{"formula": "Mo2Ir", "sg": "P-6m2", "xc": "DFT-PBEsol", "remark": "without LO-TO splitting", "highest phonon wavenumber at q = 0 (without LO–TO splitting) [1/cm]": 264}
{"formula": "ordered Mg0.4Zn0.6S0.8Se0.2", "sg": "R3m", "xc": "DFT (LDA)", "volume [Å³ per atom]": 20.8}
{"formula": "Fe4Co5", "sg": "I4/mmm", "xc": "DFT-PBEsol", "D(E) averaged from about 0.2 eV below to about 0.2 eV above EF [states/eV per atom]": 0.933, "near-EF spin polarization [%]": -19.71, "Hill-averaged shear modulus GH [GPa]": 82.74, "VRH Young's modulus [GPa]": 219.2, "C11 [GPa]": 350.7, "C12 [GPa]": 102.3}
{"formula": "PtFe2Ni", "sg": "R-3m", "xc": "HSE03", "calculated bandgap energy [eV]": 0.00}
{"formula": "ordered IrCo2Al0.5Ga2.5", "sg": "I4/mmm", "xc": "SevenNet-l3i5 (machine-learned potential)", "volume [Å³ per atom]": 12.7}
{"formula": "InAlSe2", "sg": "P-1", "xc": "DFT-PBEsol", "volume [Å³ per atom]": 25.9}
{"formula": "ordered In0.2Ga0.2Al0.6N", "sg": "Imm2", "xc": "DFT (r2SCAN)", "remark": "without LO-TO splitting", "highest phonon wavenumber at q = 0 (without LO–TO splitting) [1/cm]": 811}
{"formula": "Sr3Ca3GeS8", "sg": "R-3m", "xc": "DFT (r2SCAN)", "volume [Å³ per atom]": 25.9}
{"formula": "Zn6HfO8", "sg": "Fm-3m", "xc": "r2SCAN+D3(BJ)", "hole effective mass (harmonic mean over directions) [m_0]": 0.862}
{"formula": "cubic BaFeO3", "sg": "Pm-3m", "xc": "BLYP", "lowest q = 0 optical phonon frequency ν_opt (minus sign if imaginary) [1/cm]": -49.35}
{"formula": "Y2ScPt6Pd3", "sg": "C2/m", "xc": "DFT-PBEsol", "formation enthalpy [eV atom⁻¹]": -0.96}
{"formula": "Al2AsSb", "sg": "P-4m2", "xc": "PET-OMAD-S (machine-learned potential)", "Hill-averaged shear modulus GH [GPa]": 32.51, "VRH Young's modulus [GPa]": 82.10, "C11 [GPa]": 106.8, "C12 [GPa]": 23.61, "C13 [GPa]": 42.93, "C33 [GPa]": 86.14}
{"formula": "Ta2CrCo", "sg": "Fm-3m", "xc": "DFT (LDA)", "remark": "without LO-TO splitting", "highest phonon wavenumber at q = 0 (without LO–TO splitting) [1/cm]": 270}
{"formula": "Cd5Se3Te2", "sg": "C2/m", "xc": "DFT (r2SCAN)", "formation enthalpy [eV atom⁻¹]": -0.54}
{"formula": "FeB", "sg": "P-6m2", "measured": "FeB (Pnma): volume 8.23 Å³/atom (300 K, diffraction)", "xc": "MS-PBEl", "volume [Å³ per atom]": 8.0}
{"formula": "NbCu5", "sg": "F-43m", "case": "with the lattice vectors of ZrCu5", "xc": "DFT (r2SCAN)", "D(E) averaged from about 0.2 eV below to about 0.2 eV above EF [states/eV per atom]": 0.504, "orientationally averaged unscreened plasma frequency [eV]": 2.094, "orientationally averaged ρλ figure of merit [10⁻¹⁶ Ω m²]": 27.14}